When W (Im-3m) is measured, the C44 is 151 GPa (bcc, single crystal, 298 K), the Poisson's ratio is 0.28 (bcc), the longitudinal speed of sound is 5180 m/s (298 K, annealed), the transverse speed of sound is 2.9 km/s and the Debye temperature is 400 K (compiled low-temperature limit).
Q: What does LDA give for W in Im-3m?
A: The C44 is 151.6 GPa, the ν_VRH is 0.296, the v_L (polycrystal) is 5.283 km s⁻¹, the aggregate shear-wave velocity V_S is 2.845 km s⁻¹ and the elastic-constant Debye temperature T_D is 379.3 K.

Q: What does HSE06 give for tetragonal AuBr in P4_2/ncm (biaxially strained by -2.4% in the (001) plane)?
A: The calculated band-gap energy is 1.96 eV.

Q: What does GW (G₀W₀@PBEsol) give for antifluorite Li2O?
A: The calculated minimum direct band gap is 7.947 eV.

Task: estimate the PET-OMat-S (machine-learned potential) result for monoclinic CoNi3Ge2Si2 in Pm (remark: without LO-TO splitting).
Answer: highest optical phonon frequency at Γ 374 cm^-1

Task: estimate the PBEsol result for an atomically thin sheet of HfSn3Se6S2 (biaxially strained in plane by +0.75%) (remark: doubtful: the gap is so narrow that the bands may be inverted).
Answer: electron band mass 0.34 m_0

Task: estimate the r2SCAN+rVV10 result for Fe2CoNi5 in P4/mmm.
Answer: calculated band-gap energy 0.00 eV

Task: estimate the PBEsol result for rhombohedral LaNaO2 in R-3m (at 10 GPa).
Answer: lowest ω_opt(Γ) (< 0 if imaginary) -114.8 cm^-1, mean electronic dielectric constant ε_∞ 3.740, directionally averaged long-wavelength refractive index 1.934 and birefringence n_∥ − n_⊥ relative to the optic axis -0.258

Task: estimate the PBEsol result for tetragonal Pb3TiO5 in I4/mcm.
Answer: electron band mass 0.85 m_0